{"compound": "Al2B5N6P", "space_group": "R3m", "method": "GGA-PBEsol", "Debye temperature from elastic constants [K]": 1113}
{"compound": "Al7P2Sb5", "space_group": "R3m", "method": "GGA-PBEsol", "Debye temperature from elastic constants [K]": 319.8}
{"compound": "RhAlLi2O4", "space_group": "P2/m", "method": "GGA-PBEsol", "Debye temperature from elastic constants [K]": 640.5}
{"compound": "Sn3CdSr2", "space_group": "Cm", "method": "HSE", "Debye temperature from elastic constants [K]": 170.8}
{"compound": "NbRh5", "space_group": "Cmmm", "method": "GGA-PBEsol", "Debye temperature from elastic constants [K]": 496.6}
{"compound": "CaSr2SbBrCl2", "space_group": "P4/mmm", "method": "GGA-PBEsol", "Debye temperature from elastic constants [K]": 241.4}
{"compound": "NaGeAs", "space_group": "R3m", "method": "N12", "Debye temperature from elastic constants [K]": 279.4}
{"compound": "AlCuAu2", "space_group": "P4/mmm", "method": "GGA-PBEsol", "Debye temperature from elastic constants [K]": 203.0}
{"compound": "ordered MgLaLiSi1.5Ge0.5", "space_group": "C2", "method": "GGA-PBEsol", "Debye temperature from elastic constants [K]": 375.4}
{"compound": "NaK2I2Br", "space_group": "Immm", "method": "vdW-DF", "Debye temperature from elastic constants [K]": 159.8}
{"compound": "Zn2HfSi", "space_group": "P4/mmm", "method": "GGA-PBEsol", "Debye temperature from elastic constants [K]": 371.1}
{"compound": "InAgTe2", "space_group": "R3m", "method": "PET-MAD-S 1.6 (machine-learned potential)", "Debye temperature from elastic constants [K]": 133.9, "experimental value": "InAgTe2 (I-42d): Debye temperature 156 K (calorimetric, low-temperature heat capacity)"}